Computed values

* CaRe2O8 (P-3m1): r²SCAN+rVV10 incompressibility 28 GPa
* Cu2PbK2Br6 (No. 12): r²SCAN+rVV10 minimum Cu–Br interatomic distance 2.35 Å, minimum Pb–Br interatomic distance 3.00 Å, minimum K–Br interatomic distance 3.23 Å
* AlMgNa2F7 (No. 74): r2SCAN mean atoms-in-molecules (AIM) basin volume for Na 8.8 Å^3, mean atoms-in-molecules (AIM) basin volume for Mg 4.3 Å^3, mean atoms-in-molecules (AIM) basin volume for Al 3.0 Å^3, mean atoms-in-molecules (AIM) basin volume for F 14.7 Å^3
* potassium trifluorochromate(II) (KCrF3) (No. 140): r²SCAN+U cell volume per atom 14.7 Å³ per atom; vs expt.: volume 14.69 Å³/atom (diffraction)